First-principles data

| Formula | Symmetry | Case | Method | Remark | Result | experimental value |
|---|---|---|---|---|---|---|
| GeSi11C2 | R3m | +2.4% biaxial strain in the (0001) plane, other dimensions held | GFN1-xTB (tight binding) | - | density of states within about 0.4 eV of the Fermi energy 0.111 states/eV per atom | - |
| indium(III) antimonide-IV | Cmcm, #63 | +1.6% [001] uniaxial strain | LAK | - | density of states within about 0.4 eV of the Fermi energy 0.312 states/eV per atom | - |
| Re2TeMoO12 | P4mm, #99 | - | PBE+U | doubtful | density of states within about 0.4 eV of the Fermi energy 0.128 states/eV per atom | - |
| ZrTi7N4 | Cm, #8 | biaxially strained by +2% in the (001) plane | r2SCAN meta-GGA | - | density of states within about 0.4 eV of the Fermi energy 0.484 states/eV per atom | - |
| Fe6PtNi5 | P4/mmm, #123 | +0.8% [110] uniaxial strain | DFT (PBE) | - | density of states within about 0.4 eV of the Fermi energy 0.795 states/eV per atom; DOS spin polarization near E_F -51.74 %; largest local spin magnetic moment μ_spin 2.715 Bohr magnetons; strain energy 0.321 meV/atom; longitudinal stress in uniaxial tension (+) or compression (−) 1.106 GPa | - |
| CrAu4 | I4/m, #87 | magnetic ordering: ferromagnetic | rSCAN | - | density of states within about 0.4 eV of the Fermi energy 0.387 states/eV per atom; DOS spin polarization near E_F 24.09 %; largest local spin magnetic moment μ_spin 3.915 Bohr magnetons | CrAu4 (Au4X structure, I4/m): ordered moment 3.2 μB (for Cr, literature magnetic measurement) |
| Nb3CoNi4Si4 | Pm, #6 | - | DFT (PBE) | - | density of states within about 0.4 eV of the Fermi energy 0.709 states/eV per atom | - |
| PtNi7Ge7Si | Cm, #8 | biaxially strained by -0.8% in the (001) plane | DFT (PBEsol) | - | density of states within about 0.4 eV of the Fermi energy 0.296 states/eV per atom; strain energy 1.075 meV/atom; mean in-plane normal stress in the tension-positive convention -1.669 GPa | - |
| HfZr2VSe8 | P3m1, #156 | - | rev-vdW-DF2 | - | density of states within about 0.4 eV of the Fermi energy 0.343 states/eV per atom; DOS spin polarization near E_F 52.36 %; largest local spin magnetic moment μ_spin 1.293 Bohr magnetons | - |
| NbZr2W3N6 | P3m1, #156 | - | DFT (PBE) | - | density of states within about 0.4 eV of the Fermi energy 0.480 states/eV per atom | - |
| NiPtAg6Cu8 | Pm, #6 | biaxially strained by +1.2% in the (010) plane | DFT (PBEsol) | - | density of states within about 0.4 eV of the Fermi energy 0.400 states/eV per atom; mean in-plane normal stress in the tension-positive convention 2.879 GPa | - |
| CrNbN2 | Imma, #74 | - | DFT (PBEsol) | - | density of states within about 0.4 eV of the Fermi energy 0.503 states/eV per atom; DOS spin polarization near E_F 12.90 %; G_Hill 136.4 GPa; VRH-averaged elastic modulus E 355.1 GPa; largest local spin magnetic moment μ_spin 2.041 Bohr magnetons; total energy with respect to the P4/mmm-ordered phase 10.39 meV/atom | - |
| Ru5Co3Al8 | Pmmm | +2.25% shear strain between [010] and [001] | DFT (PBEsol) | - | density of states within about 0.4 eV of the Fermi energy 0.613 states/eV per atom; strain energy 2.618 meV/atom; shear stress σ_s 3.007 GPa | - |
| Ir3CuAl12 | Pmm2, #25 | under an applied pressure of 2.5 GPa | r2SCAN meta-GGA | - | density of states within about 0.4 eV of the Fermi energy 0.220 states/eV per atom | - |
| Zr2CO | Fd-3m | - | DFT-LDA | - | density of states within about 0.4 eV of the Fermi energy 0.276 states/eV per atom; total energy with respect to the R-3m-ordered phase -2.714 meV/atom | - |
| ReSSe | P3m1, #156 | - | PBE+D3(BJ) | - | density of states within about 0.4 eV of the Fermi energy 0.723 states/eV per atom | - |
| WCu5 | P6322, #182 | shear strain of +5.4% between the [1-100] and [11-20] directions | DFT (PBEsol) | - | density of states within about 0.4 eV of the Fermi energy 0.660 states/eV per atom; strain energy 6.835 meV/atom; shear stress σ_s 3.339 GPa | - |
| Fe3Co4PtPd4 | Pmm2, #25 | - | WC | - | density of states within about 0.4 eV of the Fermi energy 0.838 states/eV per atom; DOS spin polarization near E_F -52.00 %; largest local spin magnetic moment μ_spin 2.989 Bohr magnetons | - |
| LuVIn | Fmm2, #42 | biaxially strained by +0.75% in the (010) plane | DFT (PBEsol) | - | density of states within about 0.4 eV of the Fermi energy 0.707 states/eV per atom; largest local spin magnetic moment μ_spin 2.109 Bohr magnetons; strain energy 1.261 meV/atom; mean in-plane normal stress in the tension-positive convention 1.202 GPa | - |
| Ba4Mg2In2Si3Ge | Fmm2, #42 | +0.5% [001] uniaxial strain | DFT (PBEsol) | - | density of states within about 0.4 eV of the Fermi energy 0.487 states/eV per atom; strain energy 0.189 meV/atom; longitudinal stress in uniaxial tension (+) or compression (−) 0.421 GPa | - |
| klockmannite CuSe | P63/mmc | started as P63/mmc | PBEsol+D3(BJ) | - | density of states within about 0.4 eV of the Fermi energy 0.334 states/eV per atom | - |
| Mn2Al2PbSi | P4mm | no spin | DFT (PBEsol) | - | density of states within about 0.4 eV of the Fermi energy 0.989 states/eV per atom | - |
| Bi3InGa2N6 | P3m1, #156 | - | AM05 | - | density of states within about 0.4 eV of the Fermi energy 0.244 states/eV per atom | - |
| HfMoWTiO8 | Pm, #6 | - | DFT (PBE) | - | density of states within about 0.4 eV of the Fermi energy 0.457 states/eV per atom; DOS spin polarization near E_F 20.14 %; largest local spin magnetic moment μ_spin 0.737 Bohr magnetons | - |
| HfZr5N6 | C2/m, #12 | biaxially strained by -1% in the (100) plane | r2SCAN meta-GGA | - | density of states within about 0.4 eV of the Fermi energy 0.291 states/eV per atom | - |
| μ-phase Ta7Fe6 | - | biaxially strained by -0.8% in the (0001) plane | DFT (PBEsol) | - | density of states within about 0.4 eV of the Fermi energy 1.047 states/eV per atom; DOS spin polarization near E_F -10.69 %; largest local spin magnetic moment μ_spin 1.224 Bohr magnetons; strain energy 2.366 meV/atom; mean in-plane normal stress in the tension-positive convention -3.497 GPa | - |
| beta-Sn | I41/amd | - | r²SCAN+SOC | - | density of states within about 0.4 eV of the Fermi energy 0.462 states/eV per atom | - |
| PtTi | P4/mmm, #123 | - | PW91 | - | density of states within about 0.4 eV of the Fermi energy 1.139 states/eV per atom | - |
| WMoN2 | Cc | -3% biaxial strain in the (001) plane | DFT (PBE) | - | density of states within about 0.4 eV of the Fermi energy 0.425 states/eV per atom; strain energy 38.84 meV/atom; mean in-plane normal stress in the tension-positive convention -21.41 GPa | - |
| WHf3Se5Te3 | P3m1, #156 | - | r2SCAN meta-GGA | - | density of states within about 0.4 eV of the Fermi energy 0.277 states/eV per atom | - |
| Nb3TiO8 | P2/m | - | DFT-LDA | - | density of states within about 0.4 eV of the Fermi energy 0.462 states/eV per atom | - |
| KLiMn3Se6 | C2 | at 12 GPa | r2SCAN meta-GGA | - | density of states within about 0.4 eV of the Fermi energy 0.399 states/eV per atom; DOS spin polarization near E_F -48.94 %; largest local spin magnetic moment μ_spin 3.147 Bohr magnetons | - |